Simulation summary

SiO2 (C2), at a pressure of 5 GPa | GLLB-SC | calculated smallest direct gap 10.45 eV; vs experiment: SiO2 (P42/mnm) at ambient pressure: optical gap = 8.75 eV (single crystal, 290 K, optical absorption threshold)
Ga2Al2SiO8 (C2/m), +1.6% equibiaxial strain in (001) | DFT (PBEsol) | calculated smallest direct gap 2.869 eV
tin silicide SnSi11 (Cm), uniaxial ε_[001] = -2.25%, ε_⊥ = 0 | DFT-LDA | calculated smallest direct gap 0.447 eV
copper indium gallium oxide Cu2InGaO4 (P-3m1), +1.5% uniaxial deformation along [0001] | DFT-LDA | calculated smallest direct gap 0.905 eV
GeSiN2O (Cc), +1.5% biaxial strain in the (001) plane | DFT (PBE) | calculated smallest direct gap 3.402 eV
B3 AlP, -3% equibiaxial strain in (110) | r2SCAN+D3(BJ) | calculated smallest direct gap 3.660 eV; vs experiment: unstrained AlP (zincblende, F-43m): smallest direct gap = 3.62 eV (300 K, excitonic gap, photoluminescence)
Cd2Zn2S3Se (R3m), +1.5% uniaxial deformation along [0001] | r2SCANh | calculated smallest direct gap 1.423 eV
YTlTe2 (I4/mcm) | WC | calculated smallest direct gap 0.482 eV
corundum-type Mg4Ta2O9 (P-3c1) | rSCAN | calculated smallest direct gap 4.774 eV
Al3As2Sb (Cm) | GW (G₀W₀@PBEsol) | calculated smallest direct gap 1.624 eV
indium scandium aluminum nitride InSc2AlN4 (P-4m2) | GW (G₀W₀@PBE) | calculated smallest direct gap 2.735 eV
HfO2 (P42/nmc), at 3 GPa | HSE06@PBE | calculated smallest direct gap 6.639 eV; vs experiment: HfO2 (phase not stated) at ambient pressure: smallest direct gap = 5.9 eV
In2GeSiO7 (Cm), -1.2% equibiaxial strain in (010) | PBE0@PBE | calculated smallest direct gap 4.775 eV
barium strontium hafnium oxide BaSrHf2O6 (Fm-3m), +1% biaxial strain in (111), no Poisson relaxation | HSE06@PBE | calculated smallest direct gap 5.279 eV
lanthanum lutetium oxide LaLuO3 (P21/m), +1% equibiaxial strain in (001) | DFT (PBEsol) | calculated smallest direct gap 4.204 eV; vs experiment: LaLuO3 (Pnma): optical gap = 5.6 eV (at an unstated temperature, on a single crystal)
Ba2YNbO6 (Fm-3m), +1% biaxial strain in the (111) plane | HSE06@PBE | calculated smallest direct gap 4.800 eV; vs experiment: unstrained Ba2YNbO6 (Fm-3m): band gap = 3.8 eV (powder, diffuse reflectance)
silver indium gallium selenide Ag2InGaSe4 (I-4), +2.4% equibiaxial strain in (110) | DFT (PBEsol) (remark: doubtful: the gap is so narrow that the bands may be crossed or inverted) | calculated smallest direct gap 0.095 eV; vs experiment: unstrained AgGa0.5In0.5Se2 (alloy, I-42d): band gap = 1.4 eV (optical transmission edge)
tin oxide SnO2 (P21/c), at the lattice parameters of ZrO2 | DFT (PBE) | calculated smallest direct gap 0.479 eV; vs experiment: unstrained SnO2 (P42/mnm): band gap = 3.5 eV (approximate)
indium gallium selenide InGa3Se4 (P3m1) | HSEsol | calculated smallest direct gap 1.269 eV
NaNbSe2 (P63/mmc), -2.4% biaxial strain in the (0001) plane | PBE0@PBE | calculated smallest direct gap 2.313 eV
barium titanium tin oxide Ba3Ti2SnO9 (P4/mmm), +0.8% equibiaxial strain in (100) | DFT (PBE) | calculated smallest direct gap 1.947 eV
Zn4HfGeSi2N8 (P1) | HSE06@PBE | calculated smallest direct gap 4.094 eV
SnGe2Si3N8 (C2/m), +1.2% uniaxial deformation along [100] | HSE06@PBE | calculated smallest direct gap 2.372 eV
Mg4HfN4 (P-43m) | revPBE | calculated smallest direct gap 2.819 eV
Ga4N3P (Imm2) | HSE06@PBE | calculated smallest direct gap 1.046 eV
In4Ga4P5As3 (Cm) | HSE06 hybrid DFT | calculated smallest direct gap 1.096 eV
gallium aluminum antimonide GaAl3Sb4 (Cc) | PBE0@PBE | calculated smallest direct gap 1.971 eV
GeS, nanosheet | PBE+SOC | calculated smallest direct gap 1.882 eV
sodium magnesium arsenide NaMgAs (P4/nmm), at a pressure of 2 GPa | DFT (PBEsol) | calculated smallest direct gap 1.208 eV
indium gallium aluminum nitride In2GaAlN4 (P3m1), +2.4% uniaxial deformation along [0001] | PBE0@PBE | calculated smallest direct gap 1.895 eV
rutile GeO2 (P42/mnm) | revTPSS | calculated smallest direct gap 1.873 eV; vs experiment: band gap = 4.68 eV (rutile, 10 K, optical absorption)
silver lanthanum niobium oxide AgLaNb2O7 (I-4m2), at a pressure of 5 GPa | B3LYP | calculated smallest direct gap 2.334 eV